{"compound": "altaite (lead telluride)", "system": "1 GPa", "expt.": "PbTe (rock salt, Fm-3m) at ambient pressure: band gap 0.19 eV (4 K, earlier experiment)", "method": "DFT-LDA", "calculated band gap [eV]": 0.52}
{"compound": "BiAgTeCl2", "space_group": "Cmcm", "method": "DFT-LDA", "calculated band gap [eV]": 1.50}
{"compound": "LiNiO6I", "space_group": "P312", "method": "GGA-PBE", "remark": "doubtful", "formation energy [eV per atom]": -0.75}
{"compound": "Sn2LaNaO6", "space_group": "I-42m", "method": "GGA-PBE", "electron effective mass [electron masses]": 0.30}
{"compound": "Cu3GeSe4", "system": "two-dimensional crystal, same cell size and shape as Sn3GeSe4", "method": "GGA-PBE", "calculated band gap [eV]": 0.00}
{"compound": "Sn2ZnMgO6", "space_group": "R3", "method": "HSE", "calculated smallest direct gap [eV]": 3.851}
{"compound": "InSc5N6", "space_group": "C2/m", "method": "PET-OMAD-S (machine-learned potential)", "shear modulus (Hill average) [GPa]": 135.6, "Young's modulus (Hill average) [GPa]": 331.1}
{"compound": "rock-salt vanadium carbide", "method": "DFT-LDA", "density of states within about 0.2 eV of the Fermi level [states/eV per atom]": 0.570, "mean Fermi velocity [10⁵ m/s]": 4.631, "Drude plasma energy (mean over directions) [eV]": 6.084, "resistivity times mean free path, ρλ (mean over directions) [10⁻¹⁶ Ω m²]": 6.414}
{"compound": "B2 FeCo", "method": "MACE-MPA-0 (machine-learned potential)", "energy relative to the P21/m structure [meV/atom]": -53.94}
{"compound": "SnGeBi4Te8", "system": "sheet", "method": "GGA-PBE", "calculated smallest direct gap [eV]": 0.861}
{"compound": "1T-tantalum diselenide", "expt.": "TaSe2 (P63/mmc): volume 21.67 Å³/atom (diffraction)", "method": "DFT-LDA", "volume [Å³ per atom]": 20.7}
{"compound": "silver gallium oxide (AgGaO2)", "space_group": "P3m1", "method": "SevenNet-l3i5 (machine-learned potential)", "formation energy [eV per atom]": -0.94}
{"compound": "Nb2HfN3", "space_group": "C2/m", "method": "r²SCAN", "density [g/cm³]": 10.10, "mean distance to the nearest neighbour [Å]": 2.185, "lattice constant a [Å]": 13.73, "lattice constant b [Å]": 3.125, "lattice constant c [Å]": 6.311, "β of the conventional cell [°]": 99.29}
{"compound": "NiPS3", "system": "sheet", "method": "PET-OMAD-S (machine-learned potential)", "remark": "without LO-TO splitting", "highest zone-center phonon [cm⁻¹]": 529}
{"compound": "HgPbSe2", "space_group": "P3m1", "method": "r2SCAN+rVV10", "volume [Å³ per atom]": 33.5}
{"compound": "hydrogen chloride (HCl)", "space_group": "I4mm", "expt.": "HCl (Cmc21): volume 19.77 Å³/atom (diffraction)", "method": "PET-MAD-S 1.6+D3(BJ) (machine-learned potential)", "volume [Å³ per atom]": 18.4}